Simulation summary

According to PBE+U, Fe3V4LiO12 (R-3, rhombohedral) has a magnetic moment per atom of 0.75 μB/atom.

At the LDA level, ordered SnSe0.5Te0.5 (R-3m, rhombohedral) shows an enthalpy of formation of -0.31 eV atom⁻¹.

According to r²SCAN+D3(BJ), Al3B5N8 (Amm2, orthorhombic) (remark: doubtful) has a hole conductivity effective mass (directional harmonic mean) of 1.103 m0.

According to PET-OMAD-S (machine-learned potential), ordered GaP0.25As0.75 (R3m, rhombohedral) (-3% uniaxial strain along [0001]) has a cell volume per atom of 21.6 Å³ per atom.

At the GGA-PBE level, Al5GaP6 (P31m) shows a cell volume per atom of 20.9 Å³ per atom.

According to GGA-PBEsol, ordered Ge0.25Sn0.75O2 (Immm, orthorhombic) has a ρ of 6.728 g/cm^3, a mean nearest-neighbor separation of 1.969 Å, a lattice parameter a of 6.257 Å, a length of lattice vector b of 6.617 Å, a lattice parameter c of 6.638 Å and an avg. NN distance at the Sn site (6 neighbors) of 2.056 Å.

At the HSE level, ordered LiTa0.5Nb0.5O3 (R3, rhombohedral) (+4.5% shear strain between [1-100] and [11-20]) shows a calculated energy band gap of 4.91 eV.

According to LDA, cubic perovskite lithium niobate (remark: without LO-TO splitting) has an ω_max(Γ) of 598 1/cm. Experimentally, LiNbO3 (R-3) has a highest zone-centre phonon of 738 cm⁻¹ (powder, Raman scattering).

According to GGA-PBEsol, Al5InSb6 (Pmm2, orthorhombic) has a ρ of 4.522 g/cm^3, a mean nearest-neighbor separation of 2.675 Å, a lattice parameter a of 4.398 Å, a length of lattice vector b of 13.20 Å, a lattice parameter c of 6.200 Å and an avg. NN distance at the Sb site (4 neighbors) of 2.692 Å.

According to GLLB-SC, a sheet of WMoS3Se (-1.6% uniaxial strain in its plane, at right angles to a shortest lattice vector) has a hole conductivity effective mass (directional harmonic mean) of 0.494 m0.

According to GGA-PBEsol, ditungsten carbide (W2C) (P-31m, trigonal) (-1.2% biaxial strain in the (10-10) plane) has an average DOS within approximately ±0.2 eV of the Fermi level of 0.552 states/eV per atom, a ΔE vs. the undeformed cell of 7.217 meV per atom and a mean in-plane stress σ_∥ (positive = tensile) of -7.729 GPa.

According to MACE-MPA-0 (machine-learned potential), Ga2NP (P-4m2, tetragonal) has a lowest Γ-point phonon frequency excluding acoustic modes (imaginary reported as negative) of 108.4 1/cm.

At the PBE+D3(BJ) level, ordered AlP0.5Sb0.5 (R3m, rhombohedral) (at 2 GPa) shows a CBM effective mass of 0.34 m0.

According to GGA-PBEsol, BiAuCo2 (P21, monoclinic) (at 4 GPa) has an average DOS within approximately ±0.2 eV of the Fermi level of 1.255 states/eV per atom, a spin polarisation of the electronic states near the Fermi level of -57.86 % and a maximum atom-resolved spin moment of 1.591 Bohr magnetons.

At the r²SCAN level, Pd2LaGe2 (I4/mmm, tetragonal) (at 8 GPa) shows a lattice parameter a of 4.287 Å, a ρ of 9.008 g/cm^3, a mean nearest-neighbor separation of 2.624 Å and an avg. NN distance at the La site (16 neighbors) of 3.277 Å. In experiments on Pd2LaGe2 (CeAl2Ga2 type, I4/mmm) at ambient pressure, a = 4.338, c = 10.063 Å.

According to AM05, cadmium fluoride (CdF2) (P42/mnm, tetragonal) has a calculated direct band gap of 2.873 eV. In the lab, CdF2 (Fm-3m) shows a smallest direct gap of 8.7 eV.